zincblende aluminium phosphide (No. 216) / GW (G₀W₀@PBE) / calculated VBM–CBM gap: 2.3 eV; vs observed: band gap = 2.45 eV (300 K, indirect absorption edge)
triclinic C12H12Cl4CuN2 (No. 2) / DFT-LDA (remark: doubtful: the run may have ended in a false, metastable or unconverged electronic or spin state) / calculated VBM–CBM gap: 0.0 eV
triclinic In3Ga3NP4As (No. 1), -0.75% biaxial strain in the (010) plane / HSE06 hybrid DFT / calculated VBM–CBM gap: 1.1 eV
Al3PAs2 (P-3m1) / rMS-RPBEl / calculated VBM–CBM gap: 0.0 eV
orthorhombic Ba3GeAlSn2 (No. 44), -1.5% uniaxial strain along [100] / HISS / calculated VBM–CBM gap: 0.0 eV
cubic TaSTe (No. 216), on the lattice of HfSTe / HSE06 hybrid DFT / calculated VBM–CBM gap: 0.0 eV
orthorhombic GeSnSSe (No. 25) / HSE06 hybrid DFT / calculated VBM–CBM gap: 0.7 eV
4H-zinc sulphide / HLE16 / calculated VBM–CBM gap: 3.7 eV; vs observed: band gap = 3.85 eV (4H)
Ruddlesden-Popper barium orthostannate, at 3 GPa / HSE06 hybrid DFT / calculated VBM–CBM gap: 4.6 eV
tetragonal MgCu2TiS4 (No. 82) / HSEsol / calculated VBM–CBM gap: 2.1 eV
trigonal In7GaSe4S4 (No. 156), -1.5% biaxial strain in the (0001) plane / GW (G₀W₀@r2SCAN) / calculated VBM–CBM gap: 1.9 eV
orthorhombic YInPb2O7 (No. 74), on the lattice of YInRu2O7 / evGW0@r2SCAN / calculated VBM–CBM gap: 2.3 eV
cubic Sc3InO (No. 221), +0.5% uniaxial strain along [111] / OFR2 / calculated VBM–CBM gap: 0.0 eV
monoclinic C4H2N2O4 (No. 14), at 6 GPa / r2SCAN+D3(BJ)-ATM / calculated VBM–CBM gap: 2.3 eV
orthorhombic LaPd (No. 63) / r2SCAN meta-GGA / calculated VBM–CBM gap: 0.0 eV
trigonal In2GaSe2S (No. 156), +2.4% shear strain between [1-100] and [0001] / r2SCAN+D3(BJ) / calculated VBM–CBM gap: 1.0 eV